Computed values

formula, space group, case, method, remark, result, measured
Re2SSe3, -, "sheet, on the lattice of W2SSe3", PBEsol, doubtful, E_vac − E_F 4.57 eV, -
GeBiSbS₄, -, two-dimensional (2D) nanosheet, r2SCAN, doubtful, IP 6.23 eV, -
CdZnGa₄O₈, F-43m, "-3.6% biaxial strain in (110), no Poisson relaxation", HSE06@PBE, -, calculated VBM–CBM gap 3.99 eV, -
antiperovskite Ca₃BiN, Pm-3m, -, PBEsol+D3(BJ), -, V/N 21.9 Å3/atom, volume 23.36 Å³/atom (diffraction)